Computed values

Calculations on GaN (P-6m2) with GFN1-xTB (tight binding) yield a volume of 11.7 Å³/atom. Experimentally, GaN (P63mc) has a volume of 11.52 Å³/atom (diffraction). With PET-OMat-S+D3(BJ) (machine-learned potential), we obtain for HfSnS4 (P-3m1) (-1% uniaxial strain along [11-20]) a volume of 21.9 Å³/atom. With PET-OMat-S (machine-learned potential), we obtain for MnFe2 (P-3m1) (-4.5% biaxial strain in the (0001) plane) a volume of 10.0 Å³/atom. Calculations on Pb2ZrHfO6 (R3m) (under uniaxial strain of -0.8% in the [0001] direction) with PET-OMAD-S (machine-learned potential) yield a volume of 14.3 Å³/atom. With GFN1-xTB (tight binding), we obtain for Al5P4As (R3m) a volume of 21.5 Å³/atom. Calculations on NbSi3C2Ge2 (P3m1) (under 4 GPa) with PBE yield a volume of 14.1 Å³/atom. With LDA, we obtain for zincblende ZnSe a volume of 21.5 Å³/atom. In the lab, it shows a volume of 22.76 Å³/atom (diffraction). Calculations on RuCo3Si4 (R3) (under uniaxial strain of -4.5% in the [1-100] direction) with PBEsol yield a volume of 11.0 Å³/atom. Calculations on BaPbTiSnO6 (P42/mmc) with CHGNet 0.3.0 (machine-learned potential) yield a volume of 13.6 Å³/atom. Calculations on SnGeS3Se (P1) ((001) biaxial strain, ε = -1.5%) with r²SCAN yield a volume of 27.2 Å³/atom. With PBE, we obtain for Ga3N2P (Imm2) a volume of 14.4 Å³/atom. With revPBE, we obtain for Ge3Sn3C2 (R3m) a volume of 21.4 Å³/atom. With MACE-MPA-0 (machine-learned potential), we obtain for Cr3AlN (Pm-3m) a volume of 11.3 Å³/atom. Calculations on Na2AgSbBr6 (Fm-3m) with r²SCAN yield a volume of 34.1 Å³/atom. With GFN1-xTB (tight binding), we obtain for In4P2AsSb (Pmm2) (under uniaxial strain of +0.75% in the [010] direction) a volume of 28.8 Å³/atom. Calculations on ScKO2 (P63/mmc) (at 1.5 GPa) with PBEsol yield a volume of 15.3 Å³/atom. Calculations on rock-salt HfC (Fm-3m) with PBE yield a volume of 12.6 Å³/atom. Calculations on CaCd2PSb (P3m1) with PBEsol yield a volume of 24.8 Å³/atom. With MACE-MPA-0 (machine-learned potential), we obtain for layered LiCoO2 (R-3m) a volume of 8.5 Å³/atom. In experiments on it, the volume is 8.06 Å³/atom (diffraction). Calculations on Ag2S (Cmcm) with MACE-MPA-0+D3(BJ) (machine-learned potential) (remark: doubtful: it relaxed to a cell whose proportions differ from the given one's by over 8%) yield a volume of 19.1 Å³/atom. As measured, Ag2S (P21/c) has a volume of 17.97 Å³/atom (diffraction). With PBE, we obtain for MoN (P63/mmc) a volume of 10.1 Å³/atom. In the lab, MoN (P63mc) shows a volume of 10.01 Å³/atom (diffraction). Calculations on CuCo7 (P4/mmm) ((001) biaxial strain, ε = -0.5%) with PBE yield a volume of 11.0 Å³/atom. Calculations on NiAs-type PtBi (P63/mmc) with r²SCAN yield a volume of 23.0 Å³/atom. Experimentally, it has a volume of 22.13 Å³/atom (diffraction). With PBEsol, we obtain for cubic Ba2BiTaO6 ((110) biaxial strain, ε = +0.5%) a volume of 15.9 Å³/atom. With PBE+D3(BJ), we obtain for TaMoS3Se (P3m1) ((0001) biaxial strain, ε = +3%) a volume of 19.6 Å³/atom. With r²SCAN, we obtain for SrAl2HfO6 (P4/mmm) a volume of 10.0 Å³/atom. With PBEsol, we obtain for FeCo2NiB4 (Pm) (under uniaxial strain of +2% in the [010] direction) a volume of 7.6 Å³/atom. Calculations on AlBN2 (Pmm2) (under 1.5 GPa) with r2SCAN+D3(BJ) yield a volume of 11.1 Å³/atom. With WC, we obtain for Ti3Si3N8 (Pm) a volume of 12.0 Å³/atom. With PBE+D3(BJ), we obtain for K2Hg3Ge2Te8 (C2) a volume of 35.1 Å³/atom. Calculations on rocksalt GeC with SevenNet-0 (machine-learned potential) yield a volume of 10.4 Å³/atom. Calculations on TiSe (P63/mmc) ((0001) biaxial strain, ε = +1.2%) with rev-vdW-DF2 yield a volume of 17.3 Å³/atom. In the lab, unstrained TiSe (P63/mmc) shows a volume of 17.06 Å³/atom (diffraction).